First-principles data

## cubic Zn3Pb in Pm-3m, cubic
DFT (PBE) results
formation energy: 0.20 eV per atom

## RhSb3 in Im-3
DFT (LDA) results
formation energy: -0.42 eV per atom
experimental value: formation enthalpy -135.2 kJ/mol (powder, high-temperature direct synthesis calorimetry)

## orthorhombic WSnS4 in Pmma, orthorhombic
DFT (LDA) results
remark: doubtful: it relaxed to a cell whose proportions differ from the given one's by over 8%
formation energy: -0.47 eV per atom

## trigonal Si3CGe2 in P3m1, trigonal
PET-OMat-S (machine-learned potential) results
formation energy: 0.32 eV per atom

## orthorhombic Ga2AlAsSb2 in Imm2, orthorhombic
PET-MAD-S 1.6 (machine-learned potential) results
formation energy: -0.31 eV per atom

## InGa5P3Sb3 in Pm
MS2 results
remark: doubtful: it includes the strain energy of another functional's geometry
formation energy: -0.20 eV per atom

## monoclinic YNbO4 (yttrium niobate) in P2/c, monoclinic
DFT (PBEsol) results
formation energy: -3.30 eV per atom

## orthorhombic AgLiH4N2 in Fdd2, orthorhombic
PET-MAD-S 1.6 (machine-learned potential) results
remark: doubtful: it relaxed to a cell whose proportions differ from the given one's by over 8%
formation energy: -0.22 eV per atom